Computed values

At the RS-DDH level, Ga2MgSe2Te2 (space group C2, no. 5) shows a calculated band gap of 2.39 eV. According to DFT (LDA), TiCuAl2 (space group P4/mmm) (remark: without LO-TO splitting) has a highest zone-center phonon frequency of 388 cm⁻¹. At the DFT-r2SCAN level, Al6Ga2Mn (space group P-62m, no. 189) shows a volume of 15.4 Å³ per atom. At the PET-MAD-S 1.6 (machine-learned potential) level, I2KLi (space group Cmcm, no. 63) shows a volume of 37.4 Å³ per atom. In the lab, YVO4 (I41/amd) shows an optical gap of 3.78 eV (at an unstated temperature, by optical absorption, on a single crystal). According to HSEsol, zircon-type yttrium orthovanadate (+0.5% uniaxial strain along [001]) has a calculated smallest direct gap of 4.359 eV. At the DFT-r2SCAN level, Al5As4Sb (space group Immm, no. 71) shows a lowest optical phonon at the zone centre (negative if imaginary) of 49.09 cm⁻¹. According to SG4, Al2AsInP2 (space group I-4m2, no. 119) has a bulk modulus of 77 GPa. As measured, unstrained MnB (Pnma) has a band gap of 0 eV (a metal, no gap). At the DFT-HSE06 level, FeB-type manganese monoboride (+1% biaxial strain in the (100) plane) shows a calculated band gap of 0.00 eV. Measurements on CaZrO3 (orthorhombic perovskite, Pnma) find a refractive index of 2.06 (at 589 nm, greatest principal value). According to r2SCAN+D3(BJ), CaZrO3 (calcium zirconate) (space group R-3c, no. 167) has a lowest optical phonon at the zone centre (negative if imaginary) of -137.8 cm⁻¹, a mean electronic relative permittivity of 4.229, a long-wavelength refractive index (mean over directions) of 2.057 and a birefringence (extraordinary less ordinary index) of -0.044. According to OFR2, PtAuIn (space group Imma) has a density of states within about 0.2 eV of the Fermi level of 0.197 states/eV per atom. According to WC, MgRh4Y (space group F-43m, no. 216) has a calculated band gap of 0.00 eV. According to DFT-PBEsol, YSi2 (yttrium disilicide) (space group P6/mmm, no. 191) (remark: without LO-TO splitting) has a highest zone-center phonon frequency of 417 cm⁻¹.